Calculated properties

KBa2O6At in R-3; r2SCAN; hole mass (harmonic mean over directions) 2.267 m_e
L21 TaCo2Al; LDA; magnetic moment 0.28 μB/atom [measured: saturation moment per atom = 0.375 μB (L2_1)]
Zr3Pt4P4 in I-42m, #121; r2SCAN; formation energy -0.92 eV/atom
HfSiO4 (hafnium silicate) in F-43m, #216; r2SCAN0; calculated smallest direct gap 7.403 eV
ZrIr2Ni in P4/mmm, #123; PBEsol; resistivity times mean free path, ρλ (mean over directions) 8.763 10⁻¹⁶ Ω m²; resistivity times mean free path, ρλ (in the basal plane) 7.836 10⁻¹⁶ Ω m²; resistivity times mean free path, ρλ (along c) 11.48 10⁻¹⁶ Ω m²; Poisson's ratio (Hill average) 0.281; longitudinal speed of sound in a polycrystal 5.332 km/s; transverse speed of sound in a polycrystal 2.944 km/s
In3GaS3Se3 in R3, -3% biaxial strain in the (0001) plane, other dimensions held; HSE06; calculated smallest direct gap 0.718 eV; energy relative to the unstrained cell 27.01 meV/atom; mean in-plane stress, positive in tension -6.756 GPa
Sn3VS7Te in P3m1, #156; r2SCAN+D3(BJ); formation energy -0.64 eV/atom
InAl3AsSb3 in Amm2, #38; PBEsol; volume 28.9 Å³/atom
MgAg2GeO4 in I-4, #82; HSE06; calculated band gap 1.98 eV
PbRuTeO6 in P312, #149; HSE06; lowest optical phonon at the zone centre (negative if imaginary) 67.81 cm⁻¹
smithsonite (ZnCO3) in R-3c; DD-RSH-CAM; calculated band gap 8.37 eV
HgZn2CdTe4 in Pm; HSE06; calculated smallest direct gap 1.268 eV
CaSiAs2 in I-42d, #122; PBEsol; hole mass (harmonic mean over directions) 0.249 m_e
ordered In0.5Ga0.5N in P3m1, #156, at 3 GPa; PBEsol; lowest optical phonon at the zone centre (negative if imaginary) 102.7 cm⁻¹; mean lattice thermal conductivity at 300 K 86.19 W/(m K); lattice thermal conductivity across the c axis at 300 K 93.41 W/(m K); lattice thermal conductivity along the c axis at 300 K 71.73 W/(m K); mean lattice thermal conductivity at 300 K with a single isotope of each element 90.64 W/(m K)
Mn2CoGe in F-43m, #216; HSE06 (remark: without LO-TO splitting); highest zone-center phonon 268 cm-1
HfTi4S4Se6 in P3m1, #156, -3.6% uniaxial strain along [1-100]; HSE06+D3(BJ); calculated band gap 0.00 eV
LaMn2Si2 in I4/mmm, #139; LDA; magnetic moment 0.63 μB/atom [measured: saturation moment per atom = 0.616 μB (ThCr2Si2 type, powder, 4.2 K, at 20 kOe, Faraday method)]
diamond-structure lead in Fd-3m, #227; revTPSS; volume 41.5 Å³/atom [measured: Pb (Fm-3m): volume = 30.32 Å³/atom (diffraction)]
Ti3AuZn2 in P4mm; HSE03; volume 16.0 Å³/atom
Li2NaNbSe4 in I-42m, #121; SevenNet-0 (machine-learned potential); volume 24.5 Å³/atom
PdAuAgIn2 in P3m1, #156; MACE-MPA-0 (machine-learned potential); lowest optical phonon at the zone centre (negative if imaginary) 47.87 cm⁻¹
ordered ZnSe0.8Te0.2 in R3m, #160; HSE06; lattice constant a 4.096 Å; lattice constant c 50.16 Å; density 5.266 g/cm³; mean distance to the nearest neighbour 2.482 Å
In3AlP4 in I-42m, -1.6% biaxial strain in the (100) plane; PBEsol; lowest optical phonon at the zone centre (negative if imaginary) 69.77 cm⁻¹
La2W4SiGe3C2 in I4mm, +1.6% uniaxial strain along [110]; LDA; density of states within about 0.4 eV of the Fermi level 0.477 states/eV per atom